Simulation summary

HSE06 run on Hf2Ti2Se3S5 [P1] finished: computed bandgap energy = 0.81 eV
HSE06 run on ScRh3 [Pm-3m], on the lattice of TaRh3 finished: computed bandgap energy = 0.00 eV
HSE06 run on defect stannite zinc gallium selenide [I-42m] finished: computed bandgap energy = 2.07 eV [experiment: band gap = 2.44 eV (defective stannite, single crystal, 0 K, temperature-dependent optical absorption)]
HISS+SOC run on In7PAs6 [R3m] finished: computed bandgap energy = 0.80 eV
LDA run on ordered In0.375Ga0.625Se0.625S0.375 [P3m1], at 1 GPa finished: computed bandgap energy = 0.60 eV
LDA run on W5Nb3 [Pm] finished: computed bandgap energy = 0.00 eV
HSE06 run on NaBiTe2 [R-3m] finished: computed bandgap energy = 1.57 eV
HSE06 run on MgPd2As [Fm-3m], on the lattice of MgPd2Sb finished: computed bandgap energy = 0.00 eV